Computed values

GeSi3 (P2/m) was studied in PET-OMAD-S (machine-learned potential) (remark: without LO-TO splitting), where its highest zone-center phonon equals 491 cm-1. In experiments on Si0.75Ge0.25 (diamond-type random alloy, Fd-3m), the highest zone-centre phonon is 502 cm⁻¹ (film, 300 K, Raman scattering).

MoNi3 (Pm-3n) was studied in rev-vdW-DF2, where its volume equals 11.9 Å³/atom. Experiment gives MoNi3 (Pmmn) a volume of 11.90 Å³/atom (diffraction).

HfTiSn2C4 (P3m1) (-3% biaxial strain in the (11-20) plane) was studied in r2SCAN meta-GGA, where its strain normal to the (11-20) plane equals 2.669 %.

Within DFT (PBEsol), Al1 Sb1 Ti1 (P4/nmm) (using the TiGaSb cell parameters) is found to have a density of states within about 0.2 eV of the Fermi level of 0.803 states/eV per atom, a Drude plasma energy (mean over directions) of 4.356 eV, a Drude plasma energy (in the basal plane) of 4.766 eV, a Drude plasma energy (along c) of 3.389 eV, a resistivity times mean free path, ρλ (mean over directions) of 10.92 10⁻¹⁶ Ω m² and a resistivity times mean free path, ρλ (in the basal plane) of 9.569 10⁻¹⁶ Ω m².

Within MACE-MPA-0 (machine-learned potential), Mo1 V4 (I4/m) is found to have an elastic constant C44 of 22.75 GPa, a Poisson's ratio (Hill average) of 0.404, a longitudinal speed of sound in a polycrystal of 5.988 km/s, a transverse speed of sound in a polycrystal of 2.401 km/s and an elastic Debye temperature of 337.0 K.

magnesium hafnate (R3c) was studied in r2SCAN meta-GGA (remark: without LO-TO splitting), where its highest zone-center phonon equals 762 cm-1.

Within r2SCAN meta-GGA, Li2BaSrSb2 (P-3m1) is found to have a theoretical smallest direct gap of 1.365 eV.

Within vdW-DF3-opt1, Hg1 Pb1 Sn2 Te4 (P2/m) is found to have a density of states within about 0.4 eV of the Fermi level of 0.360 states/eV per atom.

Within GFN1-xTB (tight binding), 8H-SiC (P63mc) (at 6 GPa) is found to have a volume of 11.0 Å³/atom. When SiC (8-layer polytype, P63mc) at ambient pressure is measured, the volume is 10.34 Å³/atom (diffraction).

Within HISS, Al1 Ga1 Mg1 O4 (Imma) is found to have a theoretical band gap of 6.43 eV.

Within DFT (PBEsol), Cu1 Mo3 (Cmmm) (remark: without LO-TO splitting) is found to have a highest zone-center phonon of 267 cm-1.

ZrVW2N2 (Amm2) (on the lattice of ZrTiW2N2) was studied in optPBE-vdW, where its density of states within about 0.2 eV of the Fermi level equals 0.677 states/eV per atom.

Ag1 Cu1 Hf2 (Cmm2) was studied in optB88-vdW, where its density of states within about 0.4 eV of the Fermi level equals 0.521 states/eV per atom.

C1 Sn7 (Amm2) was studied in HISS, where its density of states within about 0.2 eV of the Fermi level equals 0.185 states/eV per atom.

Within PET-OMat-S (machine-learned potential), As2 Ni2 Sr1 (P$\bar{3}$m1) is found to have a volume of 19.7 Å³/atom.

Ag1 Pd1 (Pmmn) was studied in DFT-LDA, where its density of states within about 0.2 eV of the Fermi level equals 0.597 states/eV per atom.